Simulation summary

Q: What does DFT-PBEsol give for the (001) surface of Mn2CuAs2O8 (P-1) (12.3 Å film)?
A: The magnetic moment is 0.69 μ_B/atom.

Q: What does DFT (LDA) give for the (001) surface plane of γ-manganese dioxide (C2/m, No. 12) (d_slab = 19.6 Å) (remark: not the ground state)?
A: The magnetic moment is 1.00 μ_B/atom.

Q: What does WC give for MnIr4 (I4/m) (remark: not the ground state)?
A: The magnetic moment is 0.52 μ_B/atom.

Task: estimate the r2SCAN+rVV10 result for Pt4NiCo5 (Cmmm, No. 65).
Answer: magnetic moment 1.24 μ_B/atom

Q: What does DFT-PBEsol give for a thin (100)-oriented layer of La3Pd (~7 Å thick, outermost La replaced by Ce)?
A: The magnetic moment is 0.19 μ_B/atom.

Task: estimate the r2SCAN+rVV10 result for Co2Cu2Ni (C2/m, No. 12).
Answer: magnetic moment 0.87 μ_B/atom

Q: What does DFT-PBEsol give for ScVP2O8 (C2/m, No. 12)?
A: The magnetic moment is 0.17 μ_B/atom.

Task: estimate the hybrid DFT (HSE06) result for the (10-10) surface plane of Fe2Si (diiron silicide) (P-62m, No. 189) (d_slab = 5.6 Å).
Answer: magnetic moment 1.76 μ_B/atom

Q: What does hybrid DFT (HSE06) give for the (100) surface plane of trirutile Ta2VO6 (d_slab = 9.5 Å) (remark: not the ground state)?
A: The magnetic moment is 0.33 μ_B/atom.

Task: estimate the EV93 result for the (001) surface plane of Fe2Pt (I41/amd, No. 141) (d_slab = 5.6 Å).
Answer: magnetic moment 2.12 μ_B/atom

As measured, Co2FeAl (Fm-3m) has a saturation moment per atom of 1.175 μB (polycrystal, 10 K, M-H loop).
Q: What does hybrid DFT (HSE06) give for Co2FeAl (I4/mmm, No. 139)?
A: The magnetic moment is 1.26 μ_B/atom.

Task: estimate the DFT-PBEsol result for the (11-20) surface plane of LaNiO6I (P312, No. 149) (d_slab = 7.8 Å).
Answer: magnetic moment 0.07 μ_B/atom

Task: estimate the DFT (r2SCAN) result for the (010) surface plane of TiVO4 (P21/m, No. 11) (d_slab = 7.3 Å).
Answer: magnetic moment 0.17 μ_B/atom

Task: estimate the hybrid DFT (HSE06) result for the (001) surface plane of MnSb2 (manganese diantimonide) (Pa-3, No. 205) (d_slab = 12.9 Å).
Answer: magnetic moment 1.08 μ_B/atom

Q: What does vdW-DF2 give for Ti2VSe6 (C2/m, No. 12)?
A: The magnetic moment is 0.14 μ_B/atom.

Q: What does hybrid DFT (HSE06) give for Cr2AgS4 (C2/m)?
A: The magnetic moment is 0.73 μ_B/atom.